With HSE06, we obtain for barium nickel fluoride (Cmc2$_1$) a theoretical band gap of 6.2 eV.

With HSE06+D3, we obtain for copper zinc silicon sulfide (Pmn2$_1$) a theoretical band gap of 2.8 eV. As measured, it has a band gap of 2.99 eV (wurtz-stannite, indirect, E perpendicular to c, extrapolated to 0 K).

With r²SCAN, we obtain for Ti$_8$C$_2$N (C2/m) a theoretical band gap of 0.0 eV.

With HSE06, we obtain for the lanthanum aluminum oxide La$_3$AlO$_6$ (Cmc2$_1$) a theoretical band gap of 5.8 eV.

Calculations on cristobalite-like germanium diselenide (I$\bar{4}$2d) with HSE06 yield a theoretical band gap of 2.4 eV. In the lab, GeSe2 (amorphous) shows an optical gap of 2.2 eV (optical absorption).

With HSE06, we obtain for Ba2MgGe2O7 (P-421m) a theoretical band gap of 5.5 eV.

With HSE06, we obtain for TbSb$_3$S$_6$ (P2$_1$/m) (remark: 4f levels left out) a theoretical band gap of 1.5 eV.

Calculations on the silver magnesium gallium telluride AgMg$_2$GaTe$_4$ (I$\bar{4}$2m) with an optimally tuned hybrid with spin-orbit coupling yield a theoretical band gap of 2.4 eV.

With r²SCAN, we obtain for Ho$_2$CoAl$_8$ intermetallic (P4/mmm) (remark: 4f levels left out) a theoretical band gap of 0.0 eV.

Calculations on Zr4Sb2O11 (C2/c) with HSE06 yield a theoretical band gap of 4.5 eV.

Calculations on Sr(C$_3$HO$_4$N$_4$)$_2$·4H$_2$O (C2/c) with HSE06 yield a theoretical band gap of 3.0 eV.

With r2SCAN+rVV10, we obtain for KMgSbTe3 (P21/m) a theoretical band gap of 1.2 eV.

With HSE06, we obtain for Ca2SnO4 (Pbam) a theoretical band gap of 4.5 eV. In experiments on it, the band gap is 5.05 eV.

With HSEsol, we obtain for Pb7MgAl16Te32 (I422) a theoretical band gap of 1.5 eV.

Calculations on SnTa2O6 (Pnma) with HSE06 yield a theoretical band gap of 2.9 eV.

With r²SCAN, we obtain for Gd(CN$_2$)F (Cmcm) a theoretical band gap of 3.0 eV.

With r2SCANh, we obtain for the aluminum hafnium tantalum oxide Al$_7$HfTa$_{16}$O$_{48}$ (Fmmm) a theoretical band gap of 1.1 eV.

Calculations on Ti$_2$VMo$_2$ intermetallic (R$\bar{3}$m) with GGA-PBEsol yield a theoretical band gap of 0.0 eV.

Calculations on CsSb$_2$S$_4$ (P$\bar{1}$) with HSE06 yield a theoretical band gap of 1.9 eV. In the lab, it shows a band gap of 2.05 eV (experimental gap quoted from McCarthy and Kanatzidis).

Calculations on the copper magnesium mercury sulfide CuMg$_3$Hg$_{12}$S$_{16}$ (I$\bar{4}$3m) with r2SCAN+rVV10 yield a theoretical band gap of 0.0 eV.

With HSE06, we obtain for Ag$_2$CdSiTe$_3$S (Cm) a theoretical band gap of 1.2 eV.

With HSE06, we obtain for ZnFeGe$_2$O$_6$ (C2/c) a theoretical band gap of 1.6 eV.

With HSE06, we obtain for RuSn intermetallic (P2$_1$3) a theoretical band gap of 0.4 eV.

Calculations on Rb$_{16}$Li$_8$InAl$_7$H$_{48}$ (C2/m) with r2SCANh yield a theoretical band gap of 3.4 eV.